Computed values

## AuNi (C2/m, monoclinic), -2% biaxial strain in the (100) plane
PBEsol results
net spin moment: 0.2 μB/atom

## CdZnTe2 (R3m), +2% uniaxial strain along [11-20], other dimensions held
MACE-MPA-0 (machine-learned potential) results
E_strain: 2.492 meV/atom
tension-positive uniaxial stress: 1.179 GPa

## RuCS (Pmn21, orthorhombic), -3.6% biaxial strain in the (100) plane
r2SCAN results
computed band gap E_g: 0.0 eV

## ordered GaAs0.2Sb0.8 (Imm2, orthorhombic), -0.75% uniaxial strain along [100]
MACE-MPA-0 (machine-learned potential) results
E_strain: 0.344 meV/atom
tension-positive uniaxial stress: -0.516 GPa

## HfCoNiSi2 (F222), F222 order
PBE results
density: 8.673 g/cc
avg. NN distance r_NN: 2.369 Å
lattice parameter along the a axis: 5.266 Å
unit cell dimension b: 9.699 Å
c-axis lattice parameter: 15.85 Å

## CaRb2H4 (I4/mmm, tetragonal), -1% biaxial strain in the (110) plane
WC results
computed band gap E_g: 3.2 eV

## MgCuClBr3, sheet
PBEsol results
net spin moment: 0.1 μB/atom

## ordered Ge0.125Si0.875 (Pm, monoclinic), +4.5% shear strain between [010] and [100]
PET-OMat-S (machine-learned potential) results
lowest zone-centre optic mode frequency (negative when imaginary): 84.57 cm^-1

## L12 CdPt3
MACE-MPA-0 (machine-learned potential) results
bulk elastic modulus: 171 GPa

## ZnMg2O3 (P-3m1, trigonal), -1% biaxial strain in the (11-20) plane
rigid-ion Morse (force field) results
E_strain: 2.111 meV/atom
average in-plane normal stress (+ tensile, − compressive): -3.671 GPa

## beryllium fluoride (BeF2) (Ibam, orthorhombic)
PBE+D3(BJ) results
density: 2.264 g/cc
avg. NN distance r_NN: 1.590 Å
lattice parameter along the a axis: 4.416 Å
unit cell dimension b: 7.048 Å
c-axis lattice parameter: 4.432 Å
average F-site bond length (2 nearest neighbors): 1.590 Å
lab value: BeF2 (amorphous, glass): density = 1.99 g/cm³

## wurtzite zinc sulfide (P63mc, hexagonal)
PET-OMAD-S (machine-learned potential) results
volume: 19 Å³ per atom
lab value: volume = 19.81 Å³/atom (diffraction)

## Ge2SbAlTe5 (P3m1)
r²SCAN+rVV10 results
D(E) averaged from about 0.4 eV below to about 0.4 eV above E_F: 0.172 states/eV per atom

## TaLaBa2O6 (C2/m, monoclinic), +2% biaxial strain in the (001) plane
PBEsol results
remark: doubtful
conduction-band effective mass: 0.78 mₑ

## shandite Sn2Co3S2, spins alternating (0001) planes
r2SCAN results
D(E) averaged from about 0.4 eV below to about 0.4 eV above E_F: 0.385 states/eV per atom
highest spin magnetic moment among all atomic sites: 0.513 μ_B
lab value: Sn2Co3S2 (rhombohedral shandite, R-3m): ordered moment = 0.3 μB (for Co, earlier transport measurements as cited)

## hexagonal Ni2In (P63/mmc)
LDA results
D(E) averaged from about 0.2 eV below to about 0.2 eV above E_F: 0.687 states/eV per atom